| Crystal | Space group | System | Method | Calculated band gap [eV] | measured |
|---|---|---|---|---|---|
| BaV2PdO8 | P-3 | +2% biaxial strain in the (11-20) plane, other dimensions held | DD-RSH-CAM | 4.5 | - |
| Sn2PbGeSe8 | P2/m | sheared by +4.5% between the [100] and [010] axes | rev-vdW-DF2 | 0.0 | - |
| MgTiRhGa | F-43m | - | PBEsol | 0.8 | - |
| Sn3Pb5O12 | P1 | - | DD-r2SCANH+SOC | 2.0 | - |
| TiFeCoSi | F-43m | - | MS-B86bl | 0.0 | - |
| ordered Sr0.5Ca0.5 | R-3m | lattice parameters set to BaCa values | r2SCAN | 0.0 | - |
| tetragonal copper nitroprusside (FeCuC5N6O) | - | +2.4% biaxial strain parallel to (001), zero out-of-plane strain | HSE06 | 4.0 | - |
| AlB2-type calcium disilicide | P6/mmm | at 10 GPa | BLYP | 0.0 | CaSi2 (3-layer polytype, R-3m) at ambient pressure: band gap = 0 eV (metallic, no gap) |
| Mg6AgSn | P4/mmm | - | HSE03 | 0.0 | - |
| CaGa2B2O7 | R32 | - | MS-PBEl | 4.5 | - |
| RhPSe | P213 | - | HSE06 | 1.9 | - |
| B2AsSb | R3m | (0001)-plane biaxial strain: +0.8% | PBEsol | 0.7 | - |
| HgZn2CdSSe3 | Cm | -0.75% biaxial strain in the (001) plane | r2SCANh | 1.3 | - |
| ordered In0.4Ga0.2Al0.4P | I-4m2 | sheared by +0.75% between the [110] and [001] axes | RS-DDH | 2.2 | - |
| TiMnCoSn | F-43m | - | LAK | 0.4 | - |
| InGaSb | P63/mmc | - | PBEsol | 0.0 | - |
| TlYTe2 | R3m | lattice parameters set to TlBiTe2 values | HSE06 | 1.2 | - |
| hexagonal delafossite YCuO2 | - | - | TPSSh | 3.5 | YCuO2 (phase not stated): optical gap = 3.5 eV |
| L11 PtCu | R-3m | +3% biaxial strain in the (11-20) plane | HSE06 | 0.0 | - |
| ordered LiSrP0.5As0.5 | P-6m2 | - | HSE06 | 2.0 | - |
| V2PdAgS4 | P-3m1 | - | r2SCAN+SOC | 0.0 | - |
| MoIr3 | P63/mmc | - | HSEsol+SOC | 0.0 | - |
| Ba2GaO3Cl | P4/nmm | - | WC | 1.6 | - |
| Mg2Y6Ga3Si | I4mm | - | HISS | 0.0 | - |
| Cs2KLaCl6 | Fm-3m | - | PBEsol | 5.0 | - |
| CsKNaSb | P-3m1 | -4.5% strain applied along the [11-20] axis | rSCAN | 0.7 | - |
| ordered Cd0.5Zn0.5SiAs2 | I-4 | - | PBE0 | 2.3 | - |
| ordered YOBr0.5I0.5 | P4mm | - | r2SCAN+D3(BJ)-ATM | 4.0 | - |
| Y6InBiCO | F-43m | - | HSE06 | 0.0 | - |
| SrGa3Al | I4mm | - | r2SCAN | 0.0 | - |
| Sn3TeS2Se3 | P3m1 | lattice parameters set to Pt3TeS2Se3 values | MGGAC | 0.0 | - |
| ordered Mg0.2Hg0.4Zn0.4Se | I-4m2 | - | DD-r2SCANH | 1.3 | - |